Simulation summary

DFT (PBEsol) predicts that tetragonal BiTaS4 (I41/a) (remark: without LO-TO splitting) has a top zone-centre optical mode of 424 cm-1. PET-OMAD-S (machine-learned potential) gives orthorhombic SrCuO2 (-2% (010) biaxial strain) (remark: without LO-TO splitting) a top zone-centre optical mode of 603 cm-1. In experiments on unstrained SrCuO2 (Cmcm), the highest zone-centre phonon is 580 cm⁻¹ (single crystal, polarized far-infrared reflectivity fit). HSE06 hybrid DFT predicts that ScPd2Mg2 (P-3m1) (remark: without LO-TO splitting) has a top zone-centre optical mode of 275 cm-1. r2SCAN meta-GGA gives cubic Pb2AlTaO6 (Fm-3m) (pressure: 6 GPa) (remark: without LO-TO splitting) a top zone-centre optical mode of 870 cm-1. optB88-vdW predicts that rhombohedral Pb4SnSe3Te2 (R3m) (remark: without LO-TO splitting) has a top zone-centre optical mode of 141 cm-1. r2SCAN meta-GGA gives NiPd5 (Cmmm) (remark: doubtful: the run may have ended in a false, metastable or unconverged electronic or spin state; without LO-TO splitting) a top zone-centre optical mode of 225 cm-1. PET-OMat-S (machine-learned potential) gives tetragonal LuMo5 (P4/mmm) (with the lattice vectors of LaMo5) (remark: without LO-TO splitting) a top zone-centre optical mode of 211 cm-1. rev-vdW-DF2 gives h-BN (P63/mmc) (remark: without LO-TO splitting) a top zone-centre optical mode of 1345 cm-1. Measurements on it find a highest zone-centre phonon of 1365 cm⁻¹ (hexagonal layered (h-BN), powder, Raman spectroscopy). rev-vdW-DF2 gives 2H-MoTe2 (pressure: 1 GPa) (remark: without LO-TO splitting) a top zone-centre optical mode of 285 cm-1. In the lab, MoTe2 (P63/mmc) at ambient pressure shows a highest zone-centre phonon of 290 cm⁻¹ (micro-Raman). PET-OMAD-S (machine-learned potential) gives trigonal Ti3Ta3C4Si2 (P3m1) (remark: without LO-TO splitting) a top zone-centre optical mode of 669 cm-1. r2SCAN+D3(BJ) predicts that orthorhombic AuF2 (Cmce) (remark: without LO-TO splitting) has a top zone-centre optical mode of 493 cm-1. DFT (PBEsol) gives tetragonal BaAgO2 (P4/mmm) (remark: without LO-TO splitting) a top zone-centre optical mode of 490 cm-1. r2SCAN meta-GGA predicts that rhombohedral Pd3CuNi2In6 (R-3) (remark: without LO-TO splitting) has a top zone-centre optical mode of 213 cm-1. PET-OMat-S (machine-learned potential) gives cubic Ba2LuAsO6 (Fm-3m) (remark: without LO-TO splitting) a top zone-centre optical mode of 691 cm-1. r2SCAN meta-GGA gives monoclinic Rb4IrO4 (C2/m) (with the lattice vectors of Cs4IrO4) (remark: without LO-TO splitting) a top zone-centre optical mode of 676 cm-1. r2SCAN meta-GGA gives tetragonal ordered Sn0.25Si0.75 (P-4m2) (pressure: 0.5 GPa) (remark: without LO-TO splitting) a top zone-centre optical mode of 462 cm-1.